Calculated properties

Compound	Space group	System	Theory	Remark	Result	lab value
Nb2Co2In	#127	-	r2SCAN	-	lattice parameter along the a axis 7.026 Å; unit cell dimension c 3.071 Å; mass per unit volume 9.169 g/cm³; mean NN distance 2.579 Å	-
Mn2RuGa	#123	under an applied pressure of 8 GPa	r2SCAN	-	lattice parameter along the a axis 3.635 Å; unit cell dimension c 3.967 Å; mass per unit volume 8.892 g/cm³; mean NN distance 2.570 Å; min. Ga–1NN distance 2.570 Å; longest Ga–neighbour distance in the first coordination sphere 2.690 Å	-
Cu12Ga3Ge	Fmm2	+0.5% biaxial strain in the (100) plane	r2SCAN	-	lattice parameter along the a axis 8.340 Å; length of lattice vector b 10.41 Å; unit cell dimension c 9.058 Å; mass per unit volume 8.818 g/cm³; mean NN distance 2.562 Å; min. Ga–1NN distance 2.560 Å	-
BaRu2Ge2	#70	under an applied pressure of 6 GPa	r2SCAN	-	lattice parameter along the a axis 6.230 Å; length of lattice vector b 10.44 Å; unit cell dimension c 12.59 Å; mass per unit volume 7.865 g/cm³; mean NN distance 2.564 Å; min. Ba–1NN distance 3.358 Å	-
In3Al2B2N7	#107	under an applied pressure of 9 GPa	r2SCAN	-	lattice parameter along the a axis 3.155 Å; unit cell dimension c 27.41 Å; mass per unit volume 6.306 g/cm³; mean NN distance 1.781 Å; min. B–1NN distance 1.370 Å; longest B–neighbour distance in the first coordination sphere 1.575 Å	-
ordered Ta0.25Nb0.75P	#11	under an applied pressure of 3 GPa	PBEsol	-	lattice parameter along the a axis 7.428 Å; length of lattice vector b 4.788 Å; unit cell dimension c 8.239 Å; mass per unit volume 7.734 g/cm³; mean NN distance 2.415 Å; average of the 6 shortest interatomic distances from the P site 2.540 Å	-
Ni2In-type SrF2	P63/mmc	-	HSE06	-	lattice parameter along the a axis 4.129 Å; unit cell dimension c 5.844 Å; mass per unit volume 4.834 g/cm³; mean NN distance 2.521 Å; min. Sr–1NN distance 2.384 Å; longest Sr–neighbour distance in the first coordination sphere 2.384 Å	SrF2 (Fm-3m): density 4.24 g/cm³ (theoretical full density)
UFe2Si2	#139	ε_biax = +0.75% in the (001) plane	PBEsol	-	lattice parameter along the a axis 3.933 Å; unit cell dimension c 9.107 Å; mass per unit volume 9.570 g/cm³; mean NN distance 2.400 Å; min. U–1NN distance 3.008 Å; longest U–neighbour distance in the first coordination sphere 3.365 Å	unstrained UFe2Si2 (ThCr2Si2 type, I4/mmm): a = 3.951, c = 9.53 Å
ordered MnSi0.5Ge0.5	#4	ε_biax = +1.6% in the (001) plane	PBEsol	-	lattice parameter along the a axis 4.628 Å; length of lattice vector b 4.627 Å; unit cell dimension c 4.515 Å; mass per unit volume 7.234 g/cm³; mean NN distance 2.318 Å; min. Ge–1NN distance 2.345 Å	-
C4H6Te2	Fdd2	-	r²SCAN+D3(BJ)	doubtful	lattice parameter along the a axis 7.191 Å	-
MoAs2	Cmc21	at 12 GPa	r2SCAN	-	lattice parameter along the a axis 3.195 Å; length of lattice vector b 11.56 Å; unit cell dimension c 5.191 Å; mass per unit volume 8.519 g/cm³; mean NN distance 2.418 Å; min. As–1NN distance 2.357 Å	-
TiIrSi	#62	uniaxial strain ε = -1% along [001]	r2SCAN	-	lattice parameter along the a axis 6.279 Å; length of lattice vector b 3.871 Å; unit cell dimension c 7.136 Å; mass per unit volume 10.27 g/cm³; mean NN distance 2.471 Å; min. Ti–1NN distance 2.676 Å	-
Zr3TiSe2Te6	P2/m	-	r²SCAN+D3(BJ)	-	lattice parameter along the a axis 9.415 Å; length of lattice vector b 3.883 Å; unit cell dimension c 9.467 Å; mass per unit volume 5.974 g/cm³; mean NN distance 2.760 Å; conventional unit cell angle β 90.96 °	-
Ta4Au	#69	-	r2SCAN	-	lattice parameter along the a axis 3.445 Å; length of lattice vector b 4.569 Å; unit cell dimension c 22.72 Å; mass per unit volume 17.10 g/cm³; mean NN distance 2.833 Å	-
Na5TlFeO4	#9	-	PBE+U	-	lattice parameter along the a axis 7.953 Å; length of lattice vector b 14.06 Å; unit cell dimension c 6.062 Å; conventional unit cell angle β 93.60 °	-
AsS	#15	under an applied pressure of 3 GPa	HSE06+D3	-	lattice parameter along the a axis 9.589 Å; length of lattice vector b 8.621 Å; unit cell dimension c 8.742 Å; mass per unit volume 4.046 g/cm³; mean NN distance 2.218 Å; min. S–1NN distance 2.213 Å	AsS (P21/c) at ambient pressure: density 3.55 g/cm³; AsS (beta (high-temperature polymorph), monoclinic C2/c): a = 9.962, b = 9.313, c = 8.871 Å (single crystal, single-crystal X-ray diffraction, on the paper's own axes)
chalcostibite CuSbS2	-	uniaxial strain ε = -1.2% along [010]	HSE06	-	lattice parameter along the a axis 6.065 Å; length of lattice vector b 3.756 Å; unit cell dimension c 14.63 Å; mass per unit volume 4.972 g/cm³; mean NN distance 2.347 Å; min. Sb–1NN distance 2.428 Å	CuSbS2 (orthorhombic chalcostibite, Pnma): a = 6.021, b = 3.802, c = 14.501 Å (powder XRD, on the paper's own axes); unstrained CuSbS2 (chalcostibite, Pnma): density 4.95 g/cm³
Ba2CaRuSe6	#87	-	r2SCAN	-	lattice parameter along the a axis 6.767 Å; unit cell dimension c 12.08 Å; mass per unit volume 5.340 g/cm³; mean NN distance 2.737 Å; min. Ca–1NN distance 2.817 Å; longest Ca–neighbour distance in the first coordination sphere 2.817 Å	-
Rh2Pd3Pt3	#21	-	r2SCAN	-	lattice parameter along the a axis 5.520 Å; length of lattice vector b 7.738 Å; unit cell dimension c 5.534 Å; mass per unit volume 15.60 g/cm³; mean NN distance 2.748 Å	-
In3Ga4BSb8	#156	uniaxial strain ε = -2.4% along [11-20]	r2SCAN	-	lattice parameter along the a axis 4.362 Å; unit cell dimension c 29.11 Å; mass per unit volume 5.661 g/cm³; mean NN distance 2.625 Å; min. Sb–1NN distance 2.320 Å; longest Sb–neighbour distance in the first coordination sphere 2.825 Å	-
ordered NiSi0.25Ge0.75	#6	ε_biax = +1.5% in the (010) plane	r2SCAN	-	lattice parameter along the a axis 5.367 Å; length of lattice vector b 3.333 Å; unit cell dimension c 5.850 Å; mass per unit volume 7.628 g/cm³; mean NN distance 2.321 Å; min. Si–1NN distance 2.268 Å	-
ZrAl3-type Pd3In	-	uniaxial strain ε = +1% along [001]	r2SCAN	-	lattice parameter along the a axis 4.071 Å; unit cell dimension c 15.52 Å; mass per unit volume 11.21 g/cm³; mean NN distance 2.804 Å; min. In–1NN distance 2.810 Å; longest In–neighbour distance in the first coordination sphere 2.879 Å	-
Ga3Al3Sb2PAs3	Cm	+3% uniaxial strain along [100]	HSE06	-	lattice parameter along the a axis 7.304 Å; length of lattice vector b 12.19 Å; unit cell dimension c 7.107 Å; mass per unit volume 4.426 g/cm³; mean NN distance 2.465 Å; min. P–1NN distance 2.371 Å	-
CrS	#194	ε_biax = +1.2% in the (0001) plane	PBEsol	-	lattice parameter along the a axis 3.335 Å; unit cell dimension c 5.608 Å; mass per unit volume 5.168 g/cm³; mean NN distance 2.382 Å; min. Cr–1NN distance 2.382 Å; longest Cr–neighbour distance in the first coordination sphere 2.382 Å	unstrained CrS (NiAs type, P63/mmc): a = 3.455, c = 5.766 Å; unstrained CrS (hexagonal, P63/mmc): density 4.85 g/cm³
Hg3Zn3Se4Te2	#156	uniaxial strain ε = -3% along [0001]	r2SCAN	-	lattice parameter along the a axis 4.334 Å; unit cell dimension c 20.42 Å; mass per unit volume 6.845 g/cm³; mean NN distance 2.533 Å; min. Te–1NN distance 2.631 Å; longest Te–neighbour distance in the first coordination sphere 2.784 Å	-
PdTl2Br4Cl2	I4/mmm	-	PBEsol	-	lattice parameter along the a axis 7.090 Å; unit cell dimension c 9.784 Å; mass per unit volume 6.115 g/cm³; mean NN distance 2.645 Å	-
Zr3TaC2	#164	-	r2SCAN	-	lattice parameter along the a axis 6.533 Å; unit cell dimension c 5.306 Å; mass per unit volume 8.105 g/cm³; mean NN distance 2.252 Å	-
TlNO2	#152	-	HSE06	-	lattice parameter along the a axis 5.684 Å; unit cell dimension c 7.499 Å; mass per unit volume 5.944 g/cm³; mean NN distance 1.663 Å; min. Tl–1NN distance 2.897 Å; longest Tl–neighbour distance in the first coordination sphere 3.326 Å	a = 5.549, c = 7.323 Å (neutron powder diffraction); TlNO2 (Pm-3m): density 5.7 g/cm³ (298 K)
TiTa2Ge2	#127	-	r2SCAN	-	lattice parameter along the a axis 6.749 Å; unit cell dimension c 3.568 Å; mass per unit volume 11.34 g/cm³; mean NN distance 2.586 Å; min. Ti–1NN distance 2.632 Å; longest Ti–neighbour distance in the first coordination sphere 2.632 Å	-
In6O	R-3m	-	r2SCAN	-	lattice parameter along the a axis 8.335 Å; unit cell dimension c 21.36 Å; mass per unit volume 5.464 g/cm³; mean NN distance 2.375 Å	-
Mo5Ru3Ni2	#8	under an applied pressure of 10 GPa	r2SCAN	-	lattice parameter along the a axis 9.891 Å; length of lattice vector b 2.673 Å; unit cell dimension c 10.25 Å; mass per unit volume 11.05 g/cm³; mean NN distance 2.560 Å	-
In3GaPAs3	#156	ε_biax = +1.5% in the (0001) plane	r2SCAN	-	lattice parameter along the a axis 4.258 Å; unit cell dimension c 13.74 Å; mass per unit volume 5.157 g/cm³; mean NN distance 2.559 Å; min. P–1NN distance 2.564 Å; longest P–neighbour distance in the first coordination sphere 2.590 Å	-